| crystal | symmetry | case | functional | result | measured |
|---|---|---|---|---|---|
| rock-salt SiC | - | (001) slab, film 16.2 angstroms in thickness | DFT (LDA) | density of states within about 0.2 eV of the Fermi energy 0.204 states/eV per atom | - |
| RuVO4 | Cmmm, #65 | (010) slab, film 6.6 angstroms in thickness | DFT-PBEsol | electron work function 6.33 eV | - |
| Pd5AlI2 | I4/mmm, #139 | two-dimensional crystal, N = 2 layers | DFT-PBE | density of states within about 0.2 eV of the Fermi energy 0.433 states/eV per atom | - |
| Hf2TiC3 | Immm, #71 | (010) slab, film 6.8 angstroms in thickness | DFT-PBEsol | density of states within about 0.2 eV of the Fermi energy 0.169 states/eV per atom | - |
| TiTaCN | R3m, #160 | Bi-on-Ti substitution (BiTi), 1/13 substitution | PET-OMAD-S (machine-learned potential) | ΔE_sub 8.44 eV | - |
| ordered In0.75Ga0.25Se0.5Te0.25S0.25 | P31m, #157 | - | HSE06@PBE | calculated E_gap 1.00 eV | - |
| W2MoS6 | Cm, #8 | - | PBE+D3(BJ) | mean spacing of neighbouring layers 6.019 angstrom | - |
| ordered ScIn0.5Al0.5O3 | R3, #146 | - | r2SCANh | calculated largest eigenvalue gap in the neighborhood of the Fermi level 5.439 eV; calculated HOMO-LUMO gap 5.439 eV | - |
| rhombohedral perovskite LaAlO3 | - | (11-20) slab, film 5.4 angstroms in thickness | PET-MAD-S 1.6 (machine-learned potential) | surface energy γ 1.45 J/m2 | - |
| Ga6Al2P7As | P3m1 | neutral Al vacancy (next to 4 P), 48-atom cell | DFT-r2SCAN | average displacement of first-nearest-neighbor atoms away from the defect site -0.106 angstrom; largest displacement of a host atom 0.120 angstrom | - |
| PtPdSi2 | Pmc21, #26 | - | DFT-r2SCAN | density of states within about 0.2 eV of the Fermi energy 0.226 states/eV per atom | - |
| Al4Sb2AsBi | I-42m, #121 | - | PET-OMAD-S (machine-learned potential) | E_form -0.12 eV per atom | - |
| Mo2S3Se | P2/m | sheet, 1 layer | HSE06@PBE | calculated E_gap 2.23 eV | Mo2S3Se (alloy, P63/mmc): optical gap = 1.79 eV (1 layer, photoluminescence) |
| MgHgS2 | R3m | (11-20) surface, 4.1 Å film | DFT (LDA) | calculated smallest valence-to-conduction band gap at the same k-point 2.533 eV | - |
| scheelite HfGeO4 | - | neutral O vacancy (VO), periodic cell with 24 atoms | DFT-PBEsol | largest displacement of a host atom 0.349 angstrom | - |
| Hf2TiVO8 | P2/m, #10 | - | DFT-PBEsol | largest local magnetic moment (spin contribution) 0.797 Bohr magnetons | - |